## Sn3Ge5 in Pm
r2SCAN results
V/N: 27.5 Å³/atom

## SnSc3B in Pm-3m, external pressure of 6 GPa
r2SCAN results
V/N: 19.0 Å³/atom
measured: SnSc3B (Pm-3m) at ambient pressure: volume = 19.10 Å³/atom (diffraction)

## Bi3SbTe6 in R3m
PBE+D3(BJ) results
V/N: 33.1 Å³/atom

## GeTi3O8 in Pmmm
MACE-MPA-0 (machine-learned potential) results
V/N: 10.5 Å³/atom

## GaB5N4P2 in P3m1
GFN1-xTB (tight binding) results
V/N: 10.8 Å³/atom

## Ta3O7F in Cmmm
PBE results
V/N: 12.4 Å³/atom

## GeSi11 in Cm
LDA results
V/N: 19.7 Å³/atom

## B2 ScMg in Pm-3m, +0.8% uniaxial strain parallel to [110]
PBE results
V/N: 23.4 Å³/atom

## TiZrPb2O6 in P4mm, biaxially strained by -3% in the (001) plane
PBE results
V/N: 14.7 Å³/atom

## V2N in I41/amd
PBEsol results
V/N: 10.4 Å³/atom

## SnGe2O6 in C222
MACE-MPA-0+D3(BJ) (machine-learned potential) results
V/N: 18.4 Å³/atom

## HfTiO4 in P21212
PBE results
V/N: 11.4 Å³/atom

## Tl3AsS3 in R3m, external pressure of 1 GPa
PBEsol results
V/N: 24.7 Å³/atom
measured: Tl3AsS3 (R3m) at ambient pressure: volume = 26.41 Å³/atom (diffraction)

## WNbSSe3 in P3m1
GFN1-xTB (tight binding) results
remark: doubtful: it relaxed to a cell whose proportions differ from the given one's by over 8%
V/N: 17.8 Å³/atom

## NiNbSi4 in Amm2, external pressure of 4 GPa
WC results
V/N: 13.2 Å³/atom

## Zn4HgS5 in R3m
PW91 results
V/N: 21.6 Å³/atom

## Al3Sc2B3N8 in Pm
PBEsol results
V/N: 9.4 Å³/atom

## InBaCsP2 in P-4m2
PBEsol results
V/N: 40.6 Å³/atom

## AlIn2Sc2N5 in C2/m, +0.75% uniaxial strain parallel to [010]
CHGNet 0.3.0 (machine-learned potential) results
V/N: 11.6 Å³/atom

## Sn2Ag in R-3m
PBE results
V/N: 24.4 Å³/atom

## GaInCd2O5 in P63/mmc, biaxially strained by +0.8% in the (10-10) plane
PBE results
V/N: 14.2 Å³/atom

## TiScSO6 in P312
MACE-MPA-0 (machine-learned potential) results
V/N: 10.3 Å³/atom

## rutile NbO2
revPBE results
V/N: 12.1 Å³/atom
measured: NbO2 (I41/a): volume = 11.59 Å³/atom (diffraction)

## SbVC2 in P63mc
PET-OMat-S (machine-learned potential) results
V/N: 14.3 Å³/atom

## Sn4S5Se2Te in Cm
PBEsol results
V/N: 25.2 Å³/atom

## NbTi3Hf2N6 in C2/m, biaxially strained by -2% in the (001) plane
r2SCAN results
V/N: 10.2 Å³/atom

## Cs2S3 in Cmc21
PBEsol results
V/N: 33.1 Å³/atom
measured: volume = 34.21 Å³/atom (diffraction)

## AlBAsSb in R3m
PBE+D3(BJ) results
V/N: 20.7 Å³/atom

## cubic Fe3O4
MACE-MPA-0 (machine-learned potential) results
remark: not the ground state
V/N: 11.4 Å³/atom
measured: volume = 10.60 Å³/atom (298 K, diffraction)

## Mo2RuNb in Fm-3m
PBE results
V/N: 15.8 Å³/atom

## Sn3GeO8 in I-42m, biaxially strained by +2.4% in the (001) plane
PET-MAD-S 1.6 (machine-learned potential) results
V/N: 11.2 Å³/atom

## Al4CuCdO8 in F-43m, biaxially strained by -1% in the (001) plane
PBE results
V/N: 10.3 Å³/atom